Calculated properties

Ge$_2$CSi$_5$ (No. 82)
functional: SCAN+rVV10
calculated energy gap: 0.45 eV

ZrPtPdZn (No. 44), fixed ZrPtNiZn cell
functional: MS-B86bl
calculated energy gap: 0.00 eV

In$_2$Al$_2$N$_3$Sb (No. 8)
functional: HSE06
calculated energy gap: 0.00 eV

BaSiN$_2$ (No. 122), biaxially strained by +1.6% in the (110) plane
functional: PBEsol
calculated energy gap: 2.18 eV
experimental value: unstrained BaSiN2 (Cmce): optical gap = 4.1 eV (roughly, at an unstated temperature)